MgZrTiO5 (Amm2) by DFT-HSE06 → calculated smallest direct gap 4.873 eV
Zr<sub>3</sub>Si<sub>3</sub>N<sub>8</sub> (R-3m) by DFT (LDA) → calculated smallest direct gap 1.448 eV
Sr2H2ClBr (P4mm), +1.6% uniaxial strain along [100] by HSE06@PBE → calculated smallest direct gap 5.038 eV
GaSbSeTe2, sheet by DFT-HSE06 → calculated smallest direct gap 1.614 eV
ordered InP<sub>0.8</sub>As<sub>0.2</sub> (R3m) by DFT-HSE06 → calculated smallest direct gap 1.054 eV
As<sub>2</sub>SeS<sub>2</sub>, sheet, +2% equibiaxial in-plane strain by BLYP → calculated smallest direct gap 2.039 eV
BeHgS<sub>2</sub> (R3m) by GW (G0W0@PBE) → calculated smallest direct gap 1.609 eV
ordered Si<sub>0.5</sub>Ge<sub>0.5</sub>O<sub>2</sub> (Cmmm), uniaxial strain ∥ [001]: -1.5% by HSE06@PBE → calculated smallest direct gap 4.805 eV
KBiS2 (R-3m) by DFT-PBE → calculated smallest direct gap 1.772 eV; vs lab value: KBiS2 (alloy, Fm-3m): band gap = 1.23 eV (diffuse reflectance)
Ba<sub>3</sub>ZrTi<sub>2</sub>O<sub>9</sub> (P4mm), (001)-plane biaxial strain: +2% by WC → calculated smallest direct gap 1.894 eV
Al5InTe3Se3, sheet, +1% biaxial strain in its plane by DFT-r2SCAN → calculated smallest direct gap 2.032 eV
ordered Ba<sub>0.5</sub>Sr<sub>0.5</sub>ZrO<sub>3</sub> (Cmcm) by HSE06@PBE → calculated smallest direct gap 5.277 eV
GaAlO3 (R3m), +2% biaxial strain in the (0001) plane by B3LYP → calculated smallest direct gap 4.476 eV; vs lab value: GaAlO3 (alloy, R-3c): band gap = 6.45 eV (film, XPS energy-loss onset)
Cd2STe (P-4m2), +1.5% biaxial strain in the (110) plane by WC → calculated smallest direct gap 0.283 eV
ordered CdS<sub>0.5</sub>Se<sub>0.5</sub> (P3m1), uniaxial strain ∥ [0001]: +2% by DFT-HSE06 → calculated smallest direct gap 1.262 eV
Hf<sub>3</sub>S<sub>5</sub>Se (P3m1) by optB88-vdW → calculated smallest direct gap 1.387 eV; vs lab value: Hf3S5Se (alloy, P-3m1): band gap = 1.73 eV (300 K, optical absorption edge)
ordered GaSe<sub>0.5</sub>S<sub>0.5</sub>, sheet, -2% equibiaxial in-plane strain by DFT-PBE → calculated smallest direct gap 2.477 eV
Ge<sub>2</sub>NCl, sheet, +1% equibiaxial in-plane strain by DFT (LDA) → calculated smallest direct gap 1.215 eV
NiSi<sub>3</sub>P<sub>4</sub> (I-42m) by DFT-PBEsol → calculated smallest direct gap 0.479 eV
Zn<sub>2</sub>PbGeO<sub>6</sub> (R3) by GW (G0W0@PBE) (remark: doubtful: the step to a band edge, which was taken from another method's bands, may not hold here) → calculated smallest direct gap 1.256 eV
4H-SiC (P6<sub>3</sub>mc), initial space group P63mc, form 1 by r2SCANh → calculated smallest direct gap 4.423 eV; vs lab value: SiC (3C, F-43m): smallest direct gap = 6.0 eV (298 K)
LaAlO<sub>3</sub> (P3m1) by GW (G0W0@PBE) → calculated smallest direct gap 3.846 eV; vs lab value: LaAlO3 (R-3c): band gap = 5.6 eV (single crystal, optical measurement)
Cd<sub>3</sub>In<sub>2</sub>GeO<sub>8</sub> (Cm) by DFT-PBE → calculated smallest direct gap 0.493 eV
CaSnPbCl6 (P312), +2.4% biaxial strain in the (0001) plane by HSE06@PBE → calculated smallest direct gap 3.619 eV